Calculated properties

When Cs2RbAsF6 [Fm-3m] (+1.6% uniaxial strain along [110], other dimensions held) is calculated with HSE06, the calculated direct band gap is 5.814 eV, the energy relative to the unstrained structure is 0.752 meV per atom and the axial stress under uniaxial loading (tensile positive) is 0.674 GPa.
Experiment gives ZrS3 (P21/m) a smallest direct gap of 2.57 eV (ZrSe3 type, single crystal, E perpendicular to b, optical absorption). When monoclinic ZrS3 [#11] is calculated with HSE06+D3(BJ), the calculated direct band gap is 2.030 eV.
When Li6YLuAs4 [C2/m] (+3% biaxial strain in the (100) plane, other dimensions held) is calculated with DD-RSH-CAM+SOC, the calculated direct band gap is 0.651 eV.
When monoclinic Y2C3N6 [#12] ((001) in-plane biaxial strain of -3%) is calculated with HISS, the calculated direct band gap is 4.254 eV, the energy relative to the unstrained structure is 13.50 meV per atom and the mean biaxial stress (tension positive) is -6.004 GPa.
When rhombohedral KTlPb2Br6 [#146] is calculated with HSE06, the calculated direct band gap is 3.174 eV.
When rhombohedral Na2PbSnCl6 [#146] (-3% strain along [0001], no Poisson relaxation) is calculated with LDA, the calculated direct band gap is 3.417 eV.
We ran GW (G₀W₀@PBE) on orthorhombic HgBe3S2Se2 [#25] ((001)-plane biaxial strain: +1.6%, cell clamped out of plane) and found that its calculated direct band gap is 2.438 eV.
We ran M06-2X on monoclinic Ba2Cu2STeSe [#8] and found that its calculated direct band gap is 4.171 eV.
We ran MS-B86bl on cubic GaNbO4 [#216] and found that its calculated direct band gap is 5.651 eV.
We ran HSE06 on tetragonal MgCrO4 [#141] and found that its calculated direct band gap is 3.202 eV and its mh* (harmonic average over directions) is 3.224 m0.
We ran PBEsol on Cd4Hg2S4TeSe [P1] (+1.5% biaxial strain in the (001) plane) and found that its calculated direct band gap is 0.155 eV.
We ran HISS on SiSn [R3m] and found that its calculated direct band gap is 1.275 eV.
When rhombohedral CdIn2SnO6 [#146] (-1.5% [1-100] uniaxial strain) is calculated with HSE06, the calculated direct band gap is 2.617 eV.
When tetragonal LiClF [#139] is calculated with mBJ, the calculated direct band gap is 3.319 eV.
When tetragonal CuAl3N2S2 [#115] is calculated with HISS, the calculated direct band gap is 2.692 eV.
We ran LDA on MgCdHg2Se4 [I-42m] (+1.6% uniaxial strain along [100]) and found that its calculated direct band gap is 0.212 eV.
We ran evGW@r2SCAN on orthorhombic ordered RbBr0.75I0.25 [#65] and found that its calculated direct band gap is 7.219 eV.
When Ca3PbF8 [Pm-3m] (+0.8% biaxial strain in the (001) plane) is calculated with HSE06, the calculated direct band gap is 7.026 eV.
When Hf2TiS6 [P-3m1] (+1% biaxial strain in the (0001) plane) is calculated with rVV10, the calculated direct band gap is 0.365 eV.
When rhombohedral ordered In0.2Al0.8Sb0.2As0.8 [#160] ((11-20) in-plane biaxial strain of -1%) is calculated with HSE06, the calculated direct band gap is 1.376 eV, the energy relative to the unstrained structure is 2.231 meV per atom and the mean biaxial stress (tension positive) is -1.427 GPa.
When monoclinic Cd3In2GaP3Se3 [#8] is calculated with PBEsol+D3, the calculated direct band gap is 0.453 eV.
We ran HSE06 on AgHg2GaSe4 [I-42m] (on the lattice of AgCd2GaSe4) and found that its calculated direct band gap is 0.611 eV.
Measurements on unstrained TaNO (P21/c) find a smallest direct gap of 2.67 eV (powder, optical). When baddeleyite-type TaNO ((010) in-plane biaxial strain of +0.8%) is calculated with HSE06, the calculated direct band gap is 3.448 eV.
We ran mBJ on MgHgZn3S5 [R3m] and found that its calculated direct band gap is 2.138 eV.
When SrLaAgSe3 [Cmcm] is calculated with HSE06, the calculated direct band gap is 2.582 eV and the mh* (harmonic average over directions) is 0.669 m0.
When rhombohedral Cs3K2AgSb2 [#166] ((0001)-plane biaxial strain: -4.5%, cell clamped out of plane) is calculated with r2SCAN, the calculated direct band gap is 1.830 eV.
As measured, BN (hexagonal (h-BN), P63/mmc) has a smallest direct gap of 6.4 eV (film, 300 K, photocurrent spectroscopy). When hexagonal BN [#187] (pressurized to 3 GPa) is calculated with LDA, the calculated direct band gap is 4.189 eV.
When ZrS2 [R-3m] is calculated with rVV10, the calculated direct band gap is 1.484 eV.
When orthorhombic TeSe3O8 [#40] is calculated with r2SCAN+D3(BJ), the calculated direct band gap is 3.874 eV.
We ran TM on monoclinic SrBiBO4 [#12] (in the BaBiBO4 lattice) and found that its calculated direct band gap is 3.200 eV.
When trigonal AlInWO6 [#149] ((10-10) in-plane biaxial strain of -1%) is calculated with PBE0, the calculated direct band gap is 4.744 eV.
When SnS2 (P-3m1) is measured, the smallest direct gap is 2.88 eV (CdI2 type (C6), direct transition, optical absorption). When 2H-SnS2 [P-3m1] is calculated with v2-sregTM, the calculated direct band gap is 2.119 eV.